r2SCAN gives gamma-NaAlO2 a mean atomic volume of 12 A^3/atom.
HSE06 gives CsRbLu2O4 in P63/mmc a mean atomic volume of 17 A^3/atom.
r2SCAN gives ZrCuAl2 in R-3m a mean atomic volume of 16 A^3/atom.
In the lab, FeS (P-62c) shows a volume of 15.09 Å³/atom (diffraction). r2SCAN+rVV10 gives FeS in C2 a mean atomic volume of 18 A^3/atom.
r2SCAN predicts that TiMnH4 in R-3m has a mean atomic volume of 7 A^3/atom.
r2SCAN+rVV10 gives Rb2HgS2 in Pa-3 a mean atomic volume of 39 A^3/atom.
r2SCAN+rVV10 predicts that CsRbCuSb in Ama2 has a mean atomic volume of 37 A^3/atom.
r2SCAN gives YbY2O4Cl in P4/mmm a mean atomic volume of 16 A^3/atom.
In the lab, Ag2NiO2 (R-3m) shows a volume of 11.82 Å³/atom (diffraction). r2SCAN predicts that Ag2NiO2 in P-31m has a mean atomic volume of 12 A^3/atom.
r2SCAN gives PbCuO2 in Pmma a mean atomic volume of 15 A^3/atom.
r2SCAN+rVV10 gives CoIr2Se4 in Fd-3m a mean atomic volume of 20 A^3/atom.
r2SCAN+rVV10 predicts that KH2F3 in P3121 has a mean atomic volume of 14 A^3/atom.
r2SCAN predicts that MgHfOsSn in F-43m has a mean atomic volume of 18 A^3/atom.
r2SCAN+U gives Mg2VWO6 in P1 a mean atomic volume of 11 A^3/atom.
HSEsol gives NaGa2PTe2 in Amm2 a mean atomic volume of 26 A^3/atom.
Experimentally, BaZnGe (P63/mmc) has a volume of 27.68 Å³/atom (diffraction). r2SCAN predicts that BaZnGe in P63/mmc has a mean atomic volume of 28 A^3/atom.